Simulation summary

compound, space group, system, method, remark, average volume per atom [Å3/atom], experiment
Mg2FeH6, Fm-3m, -, DFT-HSE06, -, 7, volume 7.38 Å³/atom (diffraction)
B1 Mn1, "I4_1/amd, no. 141", -, r2SCAN+rVV10, -, 8, "B1 Mn1 (Pnma): volume 8.59 Å³/atom (300 K, diffraction)"
CuGa4AlTe8, P-42m, -3% uniaxial strain along [001], DFT-HSE06, -, 30, -
Ga7 N5 P2, "I-4m2, no. 119", -2% [001] uniaxial strain, DFT-r2SCAN, -, 14, -
Al1 Co2 Mn1, "Pm-3m, no. 221", -, DFT-PBEsol, -, 11, -
Hg1 Pb4 Se5, "R-3m, no. 166", -, DFT-PBEsol, -, 27, -
Ge1 Se2, "I-42d, no. 122", +0.8% biaxial strain parallel to (001), PET-OMat-S (machine-learned potential), -, 30, -
Hg4 Mg1 Se2 Te3, "R3m, no. 160", -, MACE-MPA-0 (machine-learned potential), -, 34, -
F6 Mg1 Tc1, "R-3, no. 148", -, DFT-PBEsol, doubtful: two programs disagree under PBEsol, 14, -
2H-InAs, -, +3% [0001] uniaxial strain, optB88-vdW, -, 30, unstrained InAs (F-43m): volume 27.79 Å³/atom (diffraction)
Al1 Co5, "P-62m, no. 189", at a pressure of 8 GPa, DFT-PBEsol, -, 10, -
Fe5 Ni1 Si2, "P-4m2, no. 115", -, AM05, -, 11, -